With r2SCAN, we obtain for tetragonal SrC$_2$ in I4/mmm, #139 (+1% uniaxial strain along [110]) a lattice constant a of 4.121 Å, a lattice constant c of 6.808 Å, a density of 3.207 g/cm³, a mean distance to the nearest neighbour of 1.762 Å, a shortest distance from Sr to its first shell of neighbours of 2.776 Å and a longest distance from Sr to its first shell of neighbours of 2.998 Å. Experiment gives unstrained SrC2 (I4/mmm) a = 4.11 Å and a density of 3.26 g/cm³ (X-ray density).
Calculations on LiF with r2SCAN yield a calculated band gap of 10.6 eV. As measured, it has a band gap of 13.6 eV (direct, at zone centre).